According to hybrid DFT (HSE06), Ag1 O8 Tl1 W2 (P2) has a calculated bandgap energy of 1.78 eV.

Experimentally, Mn2O3 (cubic, Ia-3) has a formation enthalpy of -959 kJ/mol, or -1.988 eV/atom. According to r2SCAN+U, manganic oxide (R-3) has a ΔEf of -2.01 eV per atom.

At the DFT (PBE) level, Ir2 La1 Mg1 Si1 (P4/nmm) shows a magnetization M of 0.00 μ_B/atom.

According to DFT (r2SCAN), Fe1 Mn1 O2 (R-3m) has a magnetization M of 0.00 μ_B/atom.

At the DFT (r2SCAN) level, Ta1 Ti6 Zr2 (P6/mmm) shows a magnetization M of 0.00 μ_B/atom.

At the DFT (r2SCAN) level, barium aluminum pentafluoride (P21/m) shows a calculated minimum vertical gap between the valence and conduction bands of 8.17 eV.

According to hybrid DFT (HSE06), O1 Rb1 Tl1 (C2/m) has a calculated bandgap energy of 1.95 eV.

According to r2SCAN+rVV10, Pt1 Te1 (R-3m) has a volumetric mass density of 11.26 g cm⁻³, an energy relative to the most stable decomposition products of 154 meV per atom, an E_coh of 4.53 eV per atom and a Fermi-level density of states of 0.49 per eV per atom.

According to Slack's formula on r2SCAN+rVV10's elastic constants, RbCdSb (P-6m2) has a κL (Slack, 300 K) of 4.5 W/mK.

At the r2SCAN+rVV10 level, Al2 Pb1 Te4 (Cccm) shows a volumetric mass density of 5.69 g cm⁻³, an energy relative to the most stable decomposition products of 16 meV per atom and an E_coh of 3.46 eV per atom.

According to DFT (r2SCAN), CuZrCl6 (C2) has a magnetization M of 0.00 μ_B/atom.

At the DFT (r2SCAN) level, BiCuF6 (P21/c) shows a maximum atomic magnetic moment μ_max of 1.17 μ_B, a μ0M of 0.00 T and an energy advantage of parallel spin alignment over the best alternative arrangement of -48.8 meV per magnetic atom.

According to hybrid DFT (HSE06), Cs2Bi4OF12 (F-43m) has a calculated bandgap energy of 5.63 eV.

At the DFT (r2SCAN) level, Co1 H5 Ti1 (P4/mmm) shows a magnetization M of 0.00 μ_B/atom.

According to r2SCAN+rVV10, Ni2 S4 Zr1 (C2/m) has an atomic volume of 17.5 A^3/atom.

When LaCoO3 (R-3c) is measured, the band gap is 0.3 eV (at an unstated temperature, by optical conductivity). At the DFT (r2SCAN) level, lanthanum cobaltate (Imma) (NSP calculation) shows a calculated bandgap energy of 0.47 eV.

According to hybrid DFT (HSE06), ordered MnTe0.75Se0.25 (I-42m) has a calculated minimum vertical gap between the valence and conduction bands of 2.80 eV.

According to DFT (r2SCAN), GdReO4Cl2 (C2/m) (remark: the magnetic order is undecided) has a maximum atomic magnetic moment μ_max of 6.88 μ_B, a μ0M of 0.43 T and an energy advantage of parallel spin alignment over the best alternative arrangement of 0.0 meV per magnetic atom.

According to DFT (r2SCAN), spinel MgIn2O4 (Fd-3m) has a magnetization M of 0.00 μ_B/atom.

According to DFT (PBE), B2 F2 O3 Sn1 (P31m) has a ΔEf of -2.34 eV per atom.

At the r2SCAN+U level, Ba1 Mo1 O6 Si2 (I4/m) shows an atomic volume of 15.1 A^3/atom.

At the r2SCAN+rVV10 level, Cl4 Sn1 Sr1 (Pmc21) shows a magnetization M of 0.00 μ_B/atom.

According to DFT (r2SCAN), Sc2FeZn (P4/mmm) has a magnetization M of 0.30 μ_B/atom.

At the a Pourbaix diagram (r2SCAN+rVV10, with tabulated energies of ions and oxides) level, Bi1 La1 O1 Se2 (P4/nmm) shows a maximum fraction of atoms other than O and H dissolved or released as gas at pH 7 between −0.7 and 0.7 V of 75 %, a volume ratio of oxygen-containing solid products to the parent phase at its least stable potential between −0.7 and 0.7 V at pH 7 of 0.0 and a maximum aqueous decomposition free energy ΔG_pbx between −0.7 and 0.7 V at pH 7 of 0.54 eV per atom.